{"formula": "chalcopyrite AgAlS2", "sg": "I-42d", "case": "Ni dopant on an Al site, site fraction 1/10", "xc": "r²SCAN+rVV10", "net spin moment of the cell [μB]": 3, "largest spin moment on one atom [μB]": 1.497}
{"formula": "K2NiO2", "case": "(110)-oriented slab, about 11 Å thick, with cobalt in place of the outermost nickel", "xc": "DFT-HSE06", "ionization potential [eV]": 4.78}
{"formula": "MoPt2(100)", "sg": "Immm", "case": "slab thickness = 6.9 Å", "xc": "HSEsol+SOC", "remark": "doubtful: it includes the strain energy of another functional's geometry", "surface energy [J/m2]": 2.95}
{"formula": "ordered HfS1.25Se0.75", "sg": "P3m1", "case": "Nb dopant on a Hf site (site 2 of 4), site fraction 1/12", "xc": "r²SCAN+rVV10", "theoretical gap between filled and empty levels [eV]": 0.000}
{"formula": "Fe3Ir", "sg": "Fm-3m", "case": "neutral Ir vacancy, 32-atom simulation cell", "xc": "DFT-r2SCAN", "density of states within about 0.4 eV of the Fermi level [states/eV per atom]": 0.548, "spin polarisation near the Fermi level [%]": -38.61, "net spin moment of the cell [μB]": 75.13, "largest spin moment on one atom [μB]": 3.145}
{"formula": "CdCN2", "sg": "R-3m", "xc": "DFT-HSE06", "theoretical widest gap near the Fermi level [eV]": 3.625, "theoretical gap between filled and empty levels [eV]": 3.625}
{"formula": "Zr3O(11-20)", "sg": "P6_322", "case": "slab thickness = 14.0 Å", "xc": "DFT-r2SCAN", "density of states within about 0.2 eV of the Fermi level [states/eV per atom]": 0.751}
{"formula": "YFeF6", "case": "Co dopant on a Fe site in a sheet, dopant: Co, 16.7%", "xc": "DFT-HSE06", "electron affinity [eV]": 6.27}
{"formula": "Ti3Ir", "sg": "Fm-3m", "case": "(110) surface, 6.6 Å film", "xc": "DFT-r2SCAN", "surface energy [J/m2]": 2.13}
{"formula": "Ba3Si2As4", "sg": "C2/c", "xc": "DFT-PBEsol", "volume [Å³/atom]": 29.6, "observed": "volume = 30.00 Å³/atom (diffraction)"}
{"formula": "V3CrPt12", "sg": "Im-3m", "xc": "DFT-PBEsol", "transverse speed of sound in a polycrystal [km/s]": 2.622, "elastic Debye temperature [K]": 357.9}
{"formula": "Y3RhO7", "sg": "C222_1", "xc": "PBEsol+DMFT", "largest lasting moment of a d shell in the paramagnet [μB]": 1.369, "largest instantaneous moment of a d shell [μB]": 1.873}
{"formula": "SnPtS2Te2", "sg": "Imm2", "xc": "DFT-PBEsol", "remark": "without LO-TO splitting", "highest zone-center phonon [cm-1]": 287}
{"formula": "Ag4In(10-11)", "sg": "R-3m", "case": "slab thickness = 10.3 Å", "xc": "DFT (LDA)", "work function [eV]": 4.42}
{"formula": "Ti2Se3", "sg": "P-31c", "case": "neutral Ti vacancy (site 2 of 3), 40-atom cell", "xc": "DFT-r2SCAN", "mean outward shift of the defect site's first shell of neighbours [Å]": 0.017, "largest shift of a host atom [Å]": 0.084}
{"formula": "NaCl-type ScAs(001)", "case": "slab thickness = 16.2 Å", "xc": "DFT (LDA)", "theoretical band gap [eV]": 0.00, "observed": "bulk ScAs (Fm-3m): band gap = 0 eV (metallic, no gap)"}
{"formula": "PdAu2Sn6", "sg": "C2/m", "xc": "DFT-r2SCAN", "lattice constant a [Å]": 13.21, "lattice constant b [Å]": 4.977, "lattice constant c [Å]": 9.362, "density [g/cm³]": 8.582, "mean distance to the nearest neighbour [Å]": 2.764, "β of the conventional cell [°]": 130.3}
{"formula": "MgHgSe2", "sg": "Pmn21", "case": "neutral Mg vacancy, 32-atom cell", "xc": "DFT-HSE06", "theoretical widest gap near the Fermi level [eV]": 1.398, "theoretical gap between filled and empty levels [eV]": 0.000}
{"formula": "Pt2NiCu5", "sg": "Pbam", "case": "neutral Ni vacancy, 32-atom simulation cell", "xc": "DFT-PBEsol", "density of states within about 0.4 eV of the Fermi level [states/eV per atom]": 0.775}
{"formula": "BaCrS2(100)", "sg": "P4/nmm", "case": "slab thickness = 9.1 Å", "xc": "DFT-HSE06", "remark": "doubtful: it includes the strain energy of another functional's geometry", "surface energy [J/m2]": 0.56}
{"formula": "KNa2NiO2", "sg": "I4/mmm", "case": "Fe dopant on a Ni site, site fraction 1/5", "xc": "optB88-vdW", "density of states within about 0.4 eV of the Fermi level [states/eV per atom]": 0.460, "spin polarisation near the Fermi level [%]": -98.04, "net spin moment of the cell [μB]": 7, "largest spin moment on one atom [μB]": 2.720}
{"formula": "Nb2MoRu4Ag", "sg": "P4/mmm", "case": "Cu substituting for Ag, 1 in 4", "xc": "DFT-HSE06", "substitution energy [eV]": -0.93}
{"formula": "InSnI3(001)", "sg": "C2/m", "case": "slab thickness = 11.6 Å", "xc": "r²SCAN-L", "ionization potential [eV]": 5.53}
{"formula": "TiRu2Pt2Al3", "sg": "P4mm", "xc": "DFT-HSE06", "density of states within about 0.4 eV of the Fermi level [states/eV per atom]": 0.204}